Calculated properties

crystal & symmetry & case & method & remark & result & observed \\
\hline
La2ScAlO6 & P2_1/c, no. 14 & O vacancy defect, Wyckoff position 4e at (0.19, 0.01, 0.26) & DD-RSH-CAM & - & transition level above valence band (-1/-2) 6.74 eV; transition level below conduction band (-1/-2) 0.19 eV & - \\
LaCo4Cu & P-6m2, no. 187 & - & r2SCAN+SOC & - & orbital moments (spins along c, La) -0.016 μB; orbital moments (spins along a, La) -0.023 μB & - \\
rhombohedral LN & R3c, no. 161 & Ru substituting for Nb, at the chemical potential limit most favorable to the defect & r2SCAN with HSE06 band edges & - & formation energy with Fermi level in mid gap 0.62 eV & - \\
ordered Hf0.5Ti0.5O2 & I4_1/a, no. 88 & interstitial O & r2SCAN with HSE06 band edges & - & unpaired electrons (charge +2) 0.00; unpaired electrons (charge +1) 1; unpaired electrons (charge 0) 0.00; unpaired electrons (charge -2) 0.00 & - \\
YAsTe & Pnma, no. 62 & electrons & r2SCAN+SOC & The undoped crystal's own electrons and holes change the coefficient by 10 μV/K or more up to 10²⁰ per cm³ at 300 K, up to 10²⁰ at 600 K and up to 10²⁰ at 900 K, and the second set's often at heavier doping and lower temperature too. Those values hang on the overlap, and on giving electrons and holes the same relaxation time. r2SCAN can close a real gap. HSE06 gives these bands no gap & Seebeck coefficient at 300 K (doping 1e+20 per cm³) -8 μV/K & - \\
YFe2Co2 & I4/mmm, no. 139 & - & r2SCAN+SOC & - & magnetic anisotropy constant 0.66 MJ/m³; magnetic anisotropy energy 0.077 meV per magnetic atom; magnetic anisotropy field 1.4 T; magnetic hardness parameter 0.76; bound on the energy product 282 kJ/m³ & - \\
AuC3NH5Cl & P2_1/m, no. 11 & 197Au Mössbauer spectrum & r2SCAN+rVV10 & - & quadrupole splitting (Au) -6.63 mm/s; field gradient Vzz (Au) -62.5 ×10²¹ V/m²; field gradient's asymmetry (Au) 0.01 & - \\
V3Rh5 & Cmmm & - & r2SCAN+SOC & - & magnetic anisotropy constant 0.029 MJ/m³; magnetic anisotropy energy 0.0066 meV per magnetic atom & - \\
Bi2PdZrO6 & C2, no. 5 & Sn substituting for Bi, at the chemical potential limit most favorable to the defect & r2SCAN with HSE06 band edges & further charges may be stable & formation energy with Fermi level at valence band top (charge +1) 0.43 eV & - \\
Sc2(HPO3)3 & P6_3/m, no. 176 & T = 300 K & r²SCAN & - & four phonon percent of heat carrying phonons scattering 14; tunnelling percent of conductivity 13 & - \\
RbCeAuTe3 & Cmcm, no. 63 & 197Au Mössbauer spectrum & r2SCAN+rVV10 & - & quadrupole splitting (Au) -0.57 mm/s; field gradient Vzz (Au) -5.40 ×10²¹ V/m²; field gradient's asymmetry (Au) 0.07 & - \\
orthorhombic tungsten(VI) oxide & Pbcn, no. 60 & W vacancy defect, at the chemical potential limit most favorable to the defect & r2SCAN with HSE06 band edges & further charges may be stable & formation energy with Fermi level in mid gap 7.58 eV & - \\
hexagonal antiperovskite Ba3SbN & P63/mmc & Ba vacancy & r2SCAN+rVV10 with HSE06 band edges & - & zero phonon line (electron capture at charge +2) 1.11 eV; relaxation energy (electron capture at charge +2) 0.75 eV; mean phonon energy (electron capture at charge +2) 21 meV; classical barrier to nonradiative capture (electron capture at charge +2) 0.05 eV & - \\
RbNaPuS3 & P2_1/m, no. 11 & - & r2SCAN+rVV10 shifted to the HSE06 gap & - & onset of direct absorption at 10 per μm 2.15 eV & - \\
Ca3Au2Zn & P4/mmm & 197Au Mössbauer spectrum & r²SCAN & - & quadrupole splitting (Au) -0.55 mm/s; field gradient Vzz (Au) -5.21 ×10²¹ V/m²; field gradient's asymmetry (Au) 0.00 & - \\
Rb3Mn4F12 & Im-3m, no. 229 & - & r²SCAN & - & Curie temperature 165 K; mean field temperature 248 K; Curie Weiss temperature 248 K; magnon bandwidth 58 meV; spin wave stiffness 53 meV Å²; exchange stiffness 1.4 pJ/m & - \\
wurtzite InN & P63mc & V on In's site, in equilibrium with the phases into which the crystal would decompose & r2SCAN with HSE06 band edges & further charges may be stable; Its formation energy is below zero at every Fermi level, so either the crystal takes up this defect in bulk, or a competing phase that would limit it isn't listed & formation energy with Fermi level at valence band top (charge 0) -0.71 eV & - \\
delafossite cuprous ferrite & R-3m, no. 166 & - & HSE & - & volume 11.4 Å³ per atom & volume 11.41 Å³/atom (diffraction) \\
Ag2CdSiTe2Se2 & Fmm2 & - & r2SCAN+rVV10 & - & rms displacement at 298 K (Ag, a) 0.227 Å; rms displacement at 298 K (Ag, b) 0.200 Å; rms displacement at 298 K (Ag, c) 0.200 Å; rms displacement at 298 K (Cd, a) 0.172 Å; rms displacement at 298 K (Cd, b) 0.152 Å; rms displacement at 298 K (Cd, c) 0.178 Å & - \\
Sm2Cr2C3 & C2/m, no. 12 & - & r²SCAN & - & formation energy -0.28 eV per atom & - \\
ZrV4Mn5 & P4/mmm & - & r²SCAN & may be wrong, to judge by measurements & spin wave stiffness 5590 meV Å²; exchange stiffness 58 pJ/m & - \\
SrYAgTe2Se & Cmcm, no. 63 & - & r2SCAN+SOC & The undoped crystal's own electrons and holes change the coefficient by 10 μV/K or more up to 10¹⁸ per cm³ at 900 K, and the second set's often at heavier doping and lower temperature too. Those values hang on the gap, and on giving electrons and holes the same relaxation time. r2SCAN usually makes a gap too narrow. HSE06 gives these bands a gap of 1.37 eV & undoped Seebeck coefficient with scattering by density of states (600 K) 19 μV/K & - \\
MgAl2Se4 (0001) with a Bi2OS2 (001) overlayer & - & - & r2SCAN+rVV10 with HSE06 band edges & - & valence offset (film less substrate) 0.11 eV; conduction offset (film less substrate) -1.19 eV & - \\
Mg2Fe3P & R-3m, no. 166 & - & r2SCAN+SOC & - & orbital moments (spins along c, Fe) 0.055 μB; orbital moments (spins along a, Fe) 0.055 μB & - \\